crystal & system & observed & theory & result \\
\hline
wurtzite BN & +1.2% equibiaxial strain in (0001) & unstrained BN (F-43m): volume = 5.91 Å³/atom (diffraction) & GGA-PBE & V/N 6 Å3/atom \\
rock salt CsF & - & band gap = 9.9 eV & GW (G₀W₀@PBE) & calculated VBM–CBM gap 8.2 eV \\